formula & symmetry & system & theory & result & expt. \\
\hline
tetragonal BaMgGeBi & I4/mmm & - & r2SCAN+rVV10 & plasma frequency anisotropy ωp,mid/ωp,max along the principal axes 1 & - \\
tetragonal H2O & I41/amd & - & r2SCAN+rVV10 & volume 6.1 Å³/atom & volume = 6.20 Å³/atom (diffraction) \\
kyawthuite (BiSbO4) & - & - & a calculation of effective masses (r2SCAN on HSE06's structure, without spin-orbit coupling) & direction-averaged hole mass 2.18 m_0; electron DOS mass 1.45 m_0; lightest principal electron mass 0.45 m_0; maximum directional electron effective mass 3.41 m_0; energy separation to the next conduction band at the CBM 0.74 eV; DOS effective mass md* for holes 3.85 m_0 & - \\
trigonal PbI2 & P-3m1 & - & DFT (LDA) & computed minimum direct band gap 1.91 eV & band gap = 2.57 eV (hexagonal) \\
TiNbB4 & P6/mmm & - & DFT (r2SCAN) & room-temperature resistivity 5.9 μΩ-cm & - \\
NaIrTe2 & R-3m & - & r2SCAN+rVV10 & net spin moment 0.00 Bohr magnetons per atom & - \\
CoMnO4 & Cmmm & - & r2SCAN, harmonic & minimum optical phonon frequency at q = 0 (r2SCAN, imaginary given as negative) 126 cm⁻¹; maximum Γ-point phonon frequency ω_max (r²SCAN, no non-analytic term correction) 781 cm⁻¹; lowest cell-doubling phonon frequency (r2SCAN, negative if imaginary) 146 cm⁻¹; most negative vibrational frequency with the r2SCAN meta-GGA (0 if all frequencies are real) 0 cm⁻¹; highest r2SCAN phonon frequency 784 cm⁻¹; ⟨ωph⟩ (r2SCAN) 450 cm⁻¹ & - \\
tetragonal MnGeS2 & P4/mmm & - & r2SCAN+rVV10 & volume 18.1 Å³/atom & - \\
trigonal CdTc2O7S & P3m1 & - & r2SCAN with spin-orbit coupling & spin splitting at the top of the valence band with the r2SCAN meta-GGA 0.000 meV; r2SCAN Rashba coefficient αR at the valence band maximum 0.00 eV Å; r2SCAN spin splitting at the conduction band minimum 0.000 meV; αR (CBM, r2SCAN) 0.03 eV Å; valley splitting at the valence band maximum (r2SCAN) 0.000 meV & - \\
tetragonal KGaGe & P4/nmm & - & DFT (r2SCAN) & formation energy per atom -0.22 eV/atom & - \\
monoclinic Cs2U2O7 & C2/m & temperature: 300 & Boltzmann equation in PET-OMat, on a structure that the potential relaxed and DFT didn't & ratio of coherences' conductivity κC to total lattice thermal conductivity at 300 K (Boltzmann equation, machine-learned force field) 22 %; fraction of the scattering of heat-carrying phonons arising from four-phonon (4ph) processes at 300 K in a Boltzmann transport calculation with a machine learning interatomic potential (MLIP) 18 %; phonon MFP at 50% of cumulative κL at 300 K from the Boltzmann transport equation with an MLIP 2.5 nm & - \\
BaCaHf2O6 & P42mc & - & DFT (PBEsol) & net spin moment 0.00 Bohr magnetons per atom & - \\
rhombohedral RbZn4SbP2 & R-3m & - & DFT (r2SCAN) & volume 22.8 Å³/atom & - \\
trigonal MgAg5 & P-3m1 & - & DFT (PBEsol) & phonon-limited resistivity along the most conductive direction at 300 K 2.67 μΩ-cm; ratio of the resistivity along the least conductive direction to that along the most conductive 1.03; 300 K nanowire resistivity for a square cross section 8 nm on a side 10.4 μΩ-cm & - \\
rhombohedral Zr2Al4C5 & R-3m & - & DFT (r2SCAN) & hyperbolic bandwidth 0.00 eV; C*ab 21; CIE 1976 lightness (L*) 66; CIELAB red–green component 9; CIELAB yellow-blue coordinate b* 19; minimum plasma frequency over polarization directions 1.10 eV & - \\
Sr2ScNbO6 & P21/c & - & DFT (r2SCAN) & ρ 5.19 g/cc; formation energy ΔEcp relative to the most competing phases -64 meV per atom; cohesive energy per atom 6.53 eV/atom & - \\
hexagonal LuCl3 & P63/mmc & - & hybrid DFT (HSE06) & computed minimum direct band gap 4.89 eV & - \\
tetragonal Cu2HgZrSe4 & I-42m & - & DFT (r2SCAN) & formation energy per atom -0.62 eV/atom & - \\
monoclinic SbSeCl & P21/m & - & r2SCAN+D4 & volume 30.6 Å³/atom & - \\
tetragonal Y2PtN2 & I4/mmm & - & r2SCAN+D4 & formation energy per atom -1.68 eV/atom & - \\
monoclinic Hg3SO4 & C2 & start: r²SCAN & GW (G₀W₀@r2SCAN) & computed energy gap 2.89 eV & - \\
tetragonal CsKNa2Te2 & P4mm & - & r2SCAN+rVV10 & percentage of the positive CTE contribution offset by negative-Grüneisen modes at 300 K (r2SCAN) 0.0 %; adiabatic temperature change with pressure dT_ad/dP (300 K, r2SCAN with dispersion) 23.6 K/GPa & - \\
orthorhombic LiMoO3 & Pnma & wavelength: 633, thickness: 10 & DFT (PBEsol) & CIELAB red–green component 33; CIELAB yellow-blue coordinate b* -24; C*ab 41; solar absorptivity of a planar surface 48 %; visible light transmittance of a film 10 nm thick 94 %; hyperbolic bandwidth 0.00 eV & - \\
hexagonal La3CuSnSe7 & P63 & - & DFT (r2SCAN) & static dielectric constant 17.3 & - \\
PbNbSe2 & P-6m2 & - & DFT (r2SCAN) & r2SCAN square-wire resistivity ρ (w = 8 nm, T = 300 K) 52.2 μΩ-cm & - \\
hexagonal CsTiCl3 & P-6m2 & - & DFT (PBE) & ρ 3.30 g/cc; formation energy ΔEcp relative to the most competing phases 17 meV per atom; cohesive energy per atom 3.81 eV/atom & - \\
cubic ReSi7 & P-43m & - & DFT (r2SCAN) & net spin moment 0.12 Bohr magnetons per atom & - \\
tetragonal YRhSi3 & I4mm & - & DFT (PBEsol) & ρ 5.53 g/cc; N(EF) 0.31 per eV per atom & - \\
monoclinic NaCa2SiN3 & C2/m & - & DFT (r2SCAN) & formation energy per atom -1.13 eV/atom & - \\
trigonal K2Sn2Si2O7 & P-3m1 & - & DFT (r2SCAN) & ρ 3.95 g/cc; formation energy ΔEcp relative to the most competing phases -49 meV per atom; cohesive energy per atom 5.28 eV/atom & - \\
orthorhombic BaMg2RhH8 & Pmmm & - & r2SCAN+rVV10 & minimum plasma frequency over polarization directions 3.37 eV; solar absorptivity of a planar surface 58 %; plasmonic FOM (−Re ε/Im ε) at 633 nm 0.00; reflectance at 633 nm 18 %; visible light transmittance of a film 10 nm thick 91 %; absolute reflectance anisotropy between polarizations at 633 nm 43 points & - \\
orthorhombic BaNbO2N & Pmma & - & hybrid DFT (HSE06) & computed minimum direct band gap 1.13 eV; ρ 6.67 g/cc & - \\